Computed values

Pb5S3SeTe(11-20) [R3m] (8.6 Å slab) was studied in PBEsol, where its ionization potential equals 4.7 eV. Ga6P5As(100) [C2] (5.9 Å slab) was studied in HSE06@PBE, where its ionization potential equals 5.7 eV. ordered CdS0.5Se0.5(11-20) [P3m1] (8.6 Å slab) was studied in PBEsol+D3(BJ), where its ionization potential equals 6.0 eV. A freestanding sheet of PtS2 (platinum sulfide) was studied in HSE03, where its ionization potential equals 6.8 eV. The (001) facet of Sc2AlN3 (scandium aluminum nitride) [I4/mmm] (13.1 Å slab) was studied in PBE, where its ionization potential equals 3.1 eV. In the lab, GaTe (C2/m) shows an ionisation energy of 4.95 eV. Within LDA, a freestanding sheet of GaTe (gallium telluride) [R3m] (1 ML) is found to have an ionization potential of 5.5 eV. As measured, WS2 (R3m) has an ionisation energy of 5.74 eV (film, 1 layer). Within PBE0@PBE, a freestanding sheet of 2H-WS2 (2 ML) is found to have an ionization potential of 5.9 eV. Within LDA, ordered Mg0.75Zn0.25O(100) [I4/mmm] (6.4 Å slab) is found to have an ionization potential of 5.1 eV.